Ru5Pt3 (P-6m2), +0.8% biaxial strain in the (0001) plane by r2SCAN meta-GGA → volume 14.4 Å³/atom
Ga1 In1 O6 Y2 (P-6m2, No. 187) by DFT (PBE) → lowest optical phonon at the zone centre (negative if imaginary) 33.81 cm⁻¹
O2 Sn1 Zn1 (Pm, No. 6), under an applied pressure of 1 GPa by r²SCAN+D3(BJ) → calculated band gap 0.67 eV
O2 Ti1 (Pnma, No. 62), (001)-plane biaxial strain: -1.5% by DFT (PBE) → volume 16.8 Å³/atom; vs experimental value: unstrained O2 Ti1 (P42/mnm): volume 10.41 Å³/atom (diffraction)
Al1 B3 N2 P2 (P3m1, No. 156), (0001)-plane biaxial strain: +2.4% by PBE+D3(BJ) → volume 11.1 Å³/atom
Al3 Ga1 N4 (Cm, No. 8), (001)-plane biaxial strain: +0.5% by DFT (PBEsol) → mean electron mass 0.27 m_e
Mg2 O10 Sn3 Ti1 (Cm, No. 8), (001)-plane biaxial strain: +2.25% by DFT-LDA → mean in-plane stress, positive in tension 6.854 GPa
Ba2 Co1 Cu1 O6 (P-3m1, No. 164), uniaxially strained by -3% along [0001] by DFT (PBEsol) → lattice constant a 5.653 Å, lattice constant c 4.666 Å, density 6.342 g/cm³, mean distance to the nearest neighbour 2.061 Å, shortest distance from Co to its first shell of neighbours 1.862 Å, longest distance from Co to its first shell of neighbours 1.862 Å
As4 Li7 Mn1 (P-42m, No. 111) by DFT (PBEsol) → net moment 0.17 μB/atom
La1 Na1 O2 (R-3m, No. 166) by HSE06@PBE → calculated band gap 5.72 eV
YNiGe3 (Cmmm) by DFT (PBEsol) (remark: doubtful) → density of states within about 0.2 eV of the Fermi level 0.297 states/eV per atom
Nb2CAs MAX phase, (0001)-plane biaxial strain: +2.4% by r²SCAN+rVV10 → density of states within about 0.2 eV of the Fermi level 0.318 states/eV per atom
cubic SrTiO3 by optB88-vdW → volume 12.1 Å³/atom; vs experimental value: volume 11.91 Å³/atom (diffraction)
C1 Mn3 Zn1 (Pm-3m, No. 221), nonmagnetic calculation by rSCAN → density of states within about 0.4 eV of the Fermi level 1.415 states/eV per atom
Fe1 Ni1 (P4/nmm, No. 129) by WC → net moment 1.54 μB/atom; vs experimental value: Fe0.5Ni0.5 (alloy, Fm-3m): saturation moment per atom 1.56 μB (single crystal, 300 K, disordered, volume magnetization)
Al7 Cu3 Ir2 Ru2 (P4mm, No. 99), (100)-plane biaxial strain: +1.2% by DFT (PBE) (remark: doubtful) → energy relative to the unstrained cell 3.100 meV/atom
Ag1 Lu1 O12 V4 (P-1, No. 2), (001)-plane biaxial strain: +1% by r²SCAN+D3(BJ) → calculated band gap 1.66 eV
1T-ZrSe2 (P-3m1, No. 164) by GFN1-xTB (tight binding) (remark: doubtful: it relaxed to a cell whose proportions differ from the given one's by over 8%) → energy relative to the P21/c structure 66.79 meV/atom
GaBSb2 (P3m1) by HSEsol → calculated band gap 0.00 eV
Mo1 Pt2 Se8 Ta1 (P-6m2, No. 187), uniaxially strained by -0.8% along [1-100] by r²SCAN+rVV10 → calculated band gap 0.00 eV
δ-WN (P-6m2, No. 187), uniaxially strained by -0.75% along [11-20] by DFT (PBEsol) → density of states within about 0.2 eV of the Fermi level 0.492 states/eV per atom, mean Fermi velocity 7.307 10⁵ m/s, energy relative to the unstrained cell 0.978 meV/atom, uniaxial stress, positive in tension -4.187 GPa
Mo2 S1 Se3 (P-3m1, No. 164), (0001) plane strained biaxially by +1.6%, remaining dimensions unchanged by GFN1-xTB (tight binding) (remark: doubtful: it relaxed to a cell whose proportions differ from the given one's by over 8%) → energy relative to the unstrained cell 5.071 meV/atom, mean in-plane stress, positive in tension 2.493 GPa
Ca1 O7 Sr2 Ti2 (I4mm, No. 107), (100)-plane biaxial strain: +1.5% by DFT (PBE) → hole mass (harmonic mean over directions) 1.415 m_e, energy relative to the unstrained cell 4.866 meV/atom, mean in-plane stress, positive in tension 4.162 GPa
Nb1 O6 Sr2 Zr1 (P4/mmm, No. 123), under an applied pressure of 3 GPa by DFT (PBEsol) → change in volume -1.645 %
Hf2 O8 Si1 Sn1 (I-4m2, No. 119) by MACE-MPA-0+D3(BJ) (machine-learned potential) → shear modulus (Hill average) 57.80 GPa, Young's modulus (Hill average) 158.6 GPa, elastic constant C11 323.8 GPa, elastic constant C12 117.0 GPa, elastic constant C13 141.4 GPa, elastic constant C33 429.8 GPa
α-quartz GeO2 (P3221) by DFT (PBEsol) → volume 13.5 Å³/atom; vs experimental value: volume 13.54 Å³/atom (298 K, diffraction)
Bi1 Na1 O6 Ti2 (C2/m, No. 12), (100)-plane biaxial strain: +2% by r2SCAN meta-GGA → mean electron mass 1.68 m_e
F1 P1 Zn2 (P-6m2, No. 187) by r²SCAN+D3(BJ) → density 4.570 g/cm³, mean distance to the nearest neighbour 2.328 Å, lattice constant a 4.035 Å, lattice constant c 4.657 Å, mean distance from the F site to its 3 nearest neighbours 2.329 Å
Br3 Li6 N1 (Fm-3m, No. 225), under an applied pressure of 4 GPa by HSE06@PBE → calculated smallest direct gap 3.795 eV
N5 Nb2 Ti2 V1 (I4mm, No. 107), (100)-plane biaxial strain: -2% by DFT (PBEsol) → lattice constant c 20.92 Å, density 7.051 g/cm³, mean distance to the nearest neighbour 2.059 Å, shortest distance from Nb to its first shell of neighbours 2.059 Å, longest distance from Nb to its first shell of neighbours 2.157 Å, strain normal to the (100) plane 1.803 %
Al1 Cr3 Ga1 Mn1 (P4mm, No. 99) by DFT (PBEsol) → energy of formation -0.13 eV/atom
Ga3Se2S, sheet, -1.5% biaxial strain in its plane by AM05 → electron affinity 3.53 eV